Calculations on NbSSe in P-3m1 with r²SCAN+rVV10 (remark: metallic, and in good metals electrons carry most of the heat) yield a bulk over shear modulus of 1.70, a longitudinal sound speed of 4.00 km/s, a transverse sound speed of 2.30 km/s, a mean sound speed of 2.55 km/s, a Debye temperature of 275 K and a minimum lattice thermal conductivity of 0.63 W/(m K). When NbSSe (alloy, P63/mmc) is measured, the Debye temperature is 236 K (calorimetric, T^3 term of the normal-state low-temperature heat capacity). With r2SCAN, we obtain for MoNiPt$_{2}$ in I4/mmm (remark: metallic, and in good metals electrons carry most of the heat) a bulk over shear modulus of 2.27, a longitudinal sound speed of 5.23 km/s, a transverse sound speed of 2.76 km/s, a mean sound speed of 3.08 km/s, a Debye temperature of 380 K and a minimum lattice thermal conductivity of 1.0 W/(m K). Calculations on Sr2Ag2Al3 in C2/m with r2SCAN (remark: metallic, and in good metals electrons carry most of the heat) yield a bulk over shear modulus of 1.80, a longitudinal sound speed of 4.46 km/s, a transverse sound speed of 2.52 km/s, a mean sound speed of 2.81 km/s, a Debye temperature of 289 K and a minimum lattice thermal conductivity of 0.63 W/(m K). With r²SCAN+U+rVV10, we obtain for CsCoCl3 in P63/mmc a bulk over shear modulus of 1.85, a longitudinal sound speed of 3.19 km/s, a transverse sound speed of 1.79 km/s, a mean sound speed of 1.99 km/s, a Debye temperature of 199 K and a minimum lattice thermal conductivity of 0.42 W/(m K). With r2SCAN, we obtain for Ti4NbIn5 in P4/mmm (remark: metallic, and in good metals electrons carry most of the heat) a bulk over shear modulus of 1.64, a longitudinal sound speed of 4.94 km/s, a transverse sound speed of 2.87 km/s, a mean sound speed of 3.18 km/s, a Debye temperature of 353 K and a minimum lattice thermal conductivity of 0.83 W/(m K). Calculations on GeSe$_{3}$Tl$_{2}$ in P-1 with r²SCAN+rVV10 yield a bulk over shear modulus of 2.61, a longitudinal sound speed of 2.20 km/s, a transverse sound speed of 1.11 km/s, a mean sound speed of 1.24 km/s, a Debye temperature of 120 K and a minimum lattice thermal conductivity of 0.26 W/(m K). With r2SCAN, we obtain for BaO$_{6}$Sr$_{2}$W in P2$_{1}$/c a bulk over shear modulus of 2.24, a longitudinal sound speed of 5.06 km/s, a transverse sound speed of 2.68 km/s, a mean sound speed of 2.99 km/s, a Debye temperature of 356 K and a minimum lattice thermal conductivity of 0.92 W/(m K). With r2SCAN, we obtain for Ga$_{3}$La$_{2}$Sn$_{3}$ in Pmmm (remark: metallic, and in good metals electrons carry most of the heat) a bulk over shear modulus of 2.00, a longitudinal sound speed of 3.75 km/s, a transverse sound speed of 2.05 km/s, a mean sound speed of 2.29 km/s, a Debye temperature of 233 K and a minimum lattice thermal conductivity of 0.51 W/(m K). With r2SCAN, we obtain for Fe$_{8}$TaTi$_{3}$ in R3m (remark: metallic, and in good metals electrons carry most of the heat) a bulk over shear modulus of 1.60, a longitudinal sound speed of 6.02 km/s, a transverse sound speed of 3.51 km/s, a mean sound speed of 3.89 km/s, a Debye temperature of 490 K and a minimum lattice thermal conductivity of 1.3 W/(m K). With r2SCAN, we obtain for Ca$_{4}$In$_{5}$Mg in P4/mmm (remark: metallic, and in good metals electrons carry most of the heat) a bulk over shear modulus of 2.08, a longitudinal sound speed of 3.72 km/s, a transverse sound speed of 2.01 km/s, a mean sound speed of 2.25 km/s, a Debye temperature of 223 K and a minimum lattice thermal conductivity of 0.48 W/(m K). Calculations on CrPt$_{6}$Ta in P4/mmm with r2SCAN (remark: metallic, and in good metals electrons carry most of the heat) yield a bulk over shear modulus of 2.39, a longitudinal sound speed of 4.54 km/s, a transverse sound speed of 2.35 km/s, a mean sound speed of 2.63 km/s, a Debye temperature of 316 K and a minimum lattice thermal conductivity of 0.83 W/(m K). With r2SCAN, we obtain for TiTaRh2 in P4/mmm (remark: metallic, and in good metals electrons carry most of the heat) a bulk over shear modulus of 2.65, a longitudinal sound speed of 5.44 km/s, a transverse sound speed of 2.72 km/s, a mean sound speed of 3.05 km/s, a Debye temperature of 368 K and a minimum lattice thermal conductivity of 0.99 W/(m K). With r2SCAN, we obtain for As$_{2}$K$_{2}$MoO$_{9}$ in P2$_{1}$/c a bulk over shear modulus of 1.93, a longitudinal sound speed of 4.25 km/s, a transverse sound speed of 2.35 km/s, a mean sound speed of 2.62 km/s, a Debye temperature of 310 K and a minimum lattice thermal conductivity of 0.79 W/(m K). Calculations on Rb2NiF4 in I4/mmm with r²SCAN+U yield a bulk over shear modulus of 2.19, a longitudinal sound speed of 4.19 km/s, a transverse sound speed of 2.23 km/s, a mean sound speed of 2.49 km/s, a Debye temperature of 292 K and a minimum lattice thermal conductivity of 0.75 W/(m K). Calculations on CaPtIn4 in Cmcm with r2SCAN (remark: metallic, and in good metals electrons carry most of the heat) yield a bulk over shear modulus of 2.25, a longitudinal sound speed of 3.61 km/s, a transverse sound speed of 1.91 km/s, a mean sound speed of 2.13 km/s, a Debye temperature of 221 K and a minimum lattice thermal conductivity of 0.50 W/(m K). Calculations on B$_{4}$HfMn in Pbam with r2SCAN (remark: metallic, and in good metals electrons carry most of the heat) yield a bulk over shear modulus of 1.16, a longitudinal sound speed of 7.71 km/s, a transverse sound speed of 4.88 km/s, a mean sound speed of 5.37 km/s, a Debye temperature of 775 K and a minimum lattice thermal conductivity of 2.3 W/(m K).